{"formula": "tin sulfide (SnS)", "sg": "Cmc21", "case": "hole carriers", "xc": "r2SCAN with spin–orbit coupling", "thermopower at 300 K for a doping level of 1e+18 cm⁻³ [μV K⁻¹]": 433, "thermopower at 300 K for a doping level of 1e+19 cm⁻³ [μV K⁻¹]": 240, "thermopower at 300 K for a doping level of 1e+20 cm⁻³ [μV K⁻¹]": 90, "thermopower at 300 K for a doping level of 1e+21 cm⁻³ [μV K⁻¹]": 50}
{"formula": "HfZr2Ni4Bi2Sb2", "sg": "I-42m", "case": "at T = 600 K", "xc": "DFT-r2SCAN", "wavenumber below which vibrational modes carry 50% of the heat current [cm^-1]": 43, "wavenumber below which vibrational modes carry 90% of the heat current [cm^-1]": 117}
{"formula": "LaCuSn", "sg": "P63/mmc", "case": "holes", "xc": "r2SCAN with spin–orbit coupling", "remark": "The undoped crystal's own electrons and holes change the coefficient by 10 μV/K or more up to 10²⁰ per cm³ at 300 K, up to 10²¹ at 600 K and up to 10²¹ at 900 K, and the second set's often at heavier doping and lower temperature too. Those values, of which some even have their sign reversed, hang on the overlap, and on giving electrons and holes the same relaxation time. r2SCAN can close a real gap. HSE06 gives these bands no gap", "thermopower at 900 K for a doping level of 1e+18 cm⁻³ [μV K⁻¹]": -23, "thermopower at 900 K for a doping level of 1e+19 cm⁻³ [μV K⁻¹]": -23, "thermopower at 900 K for a doping level of 1e+20 cm⁻³ [μV K⁻¹]": -21, "thermopower at 900 K for a doping level of 1e+21 cm⁻³ [μV K⁻¹]": 10}
{"formula": "ordered Ga0.25Al1.75O3", "sg": "R-3", "case": "at T = 600 K", "xc": "DFT-r2SCAN", "lattice contribution to the thermal conductivity [W/mK]": 9.1, "lattice thermal conductivity κl in the absence of isotopic disorder [W/mK]": 9.1, "lattice thermal conductivity including grain-boundary scattering (100 nm grains) [W/mK]": 6.6, "lattice thermal diffusivity αL [mm²/s]": 2.1, "isochoric heat capacity Cv [MJ/(m³ K)]": 4.24, "specific-heat-weighted anharmonic phonon linewidth in percent of frequency": 2.1}
{"formula": "rutile MgF2", "xc": "DFT-r2SCAN", "volume [Å3/atom]": 10.8, "experimental value": "volume = 10.88 Å³/atom (diffraction)"}
{"formula": "barium silver zinc fluoride (BaAg2ZnF8)", "sg": "P-1", "xc": "DFT-r2SCAN", "F_vib including zero-point energy at 50 K [meV per atom]": 40, "F_vib including zero-point energy at 100 K [meV per atom]": 36, "F_vib including zero-point energy at 200 K [meV per atom]": 20, "F_vib including zero-point energy at 298 K [meV per atom]": -7, "F_vib including zero-point energy at 600 K [meV per atom]": -129, "F_vib including zero-point energy at 1000 K [meV per atom]": -350}
{"formula": "C40 CrSi2", "sg": "P6222", "xc": "DFT-r2SCAN", "refractive index for light polarized perpendicular to the c axis": 5.321, "nc": 4.875, "experimental value": "CrSi2 (P6222): refractive index = 2.702 (at 590.4 nm, polycrystalline film), refractive index = 1.214 (at 193.7 nm, polycrystalline film, synchrotron ellipsometry)"}
{"formula": "orthorhombic PrScO3", "case": "at T = 600 K", "xc": "DFT-r2SCAN", "lattice contribution to the thermal conductivity [W/mK]": 2.8, "lattice thermal conductivity κl in the absence of isotopic disorder [W/mK]": 2.8, "lattice thermal conductivity including grain-boundary scattering (100 nm grains) [W/mK]": 2.2, "lattice thermal diffusivity αL [mm²/s]": 0.96, "isochoric heat capacity Cv [MJ/(m³ K)]": 2.97, "specific-heat-weighted anharmonic phonon linewidth in percent of frequency": 5.4}
{"formula": "Sr2PdAu3Al4 intermetallic", "sg": "P-4m2", "xc": "DFT-r2SCAN", "Eliashberg coupling constant λ": 0.48, "proportion of the total e-ph coupling strength λ carried by the three lowest-lying branches [%]": 34, "critical temperature for superconductivity [K]": 0.54, "Tc (anisotropic) [K]": 0.57, "McMillan Tc [K]": 0.69, "Allen–Dynes Tc [K]": 0.71}
{"formula": "SrAg2SiSeS3", "sg": "P1", "xc": "DFT-r2SCAN", "isochoric specific heat capacity (298 K) [J g⁻¹ K⁻¹]": 0.359}
{"formula": "Pb(SCN)2", "sg": "C2/c", "xc": "r2SCAN+rVV10", "isochoric specific heat capacity (298 K) [J g⁻¹ K⁻¹]": 0.406}
{"formula": "Mg2Al2Se3S2", "sg": "P-3m1", "case": "at 600 K", "xc": "r2SCAN+rVV10", "wavenumber below which vibrational modes carry 50% of the heat current [cm^-1]": 73, "wavenumber below which vibrational modes carry 90% of the heat current [cm^-1]": 127}
{"formula": "HfAuGa intermetallic", "sg": "P-6m2", "xc": "DFT-r2SCAN", "computed band gap Eg [eV]": 0.00}
{"formula": "zirconium boride (ZrB12)", "sg": "Fm-3m", "xc": "DFT-r2SCAN", "Eliashberg coupling constant λ": 0.70, "proportion of the total e-ph coupling strength λ carried by the three lowest-lying branches [%]": 66, "critical temperature for superconductivity [K]": 5.2, "Tc (anisotropic) [K]": 5.2, "McMillan Tc [K]": 6.3, "Allen–Dynes Tc [K]": 6.5, "experimental value": "superconducting temperature = 5.8 K (UB12 type)"}
{"formula": "Ag2WSe4", "sg": "I-42m", "xc": "r2SCAN and r2SCAN+rVV10", "remark": "signs depend on the cell's orientation", "clamped-ion electro-optic coefficient r41 [pm/V]": -3.79, "clamped-ion electro-optic coefficient r63 [pm/V]": -3.36}
{"formula": "GeP2", "sg": "Pbam", "case": "at T = 300 K", "xc": "r2SCAN+rVV10", "median phonon group velocity (heat-carrying modes, κ_max direction) [km/s]": 2.5, "median relaxation time τ of the heat carriers in the direction of maximum thermal conductivity [ps]": 27}